DFT results

Crystal	Symmetry	expt.	Functional	Result
orthorhombic Cs2Hg3S4	Ibam	a = 6.278, b = 11.601, c = 14.431 Å (293 K, diffraction, on the paper's own axes)	AM05	lattice parameter a 6.365 Å; unit cell dimension b 11.727 Å; cell parameter along the c axis 14.432 Å
trigonal selenium	P3_221	a = 4.36, c = 4.95 Å (gray (hexagonal))	HSE06+D3	lattice parameter a 4.194 Å; cell parameter along the c axis 4.972 Å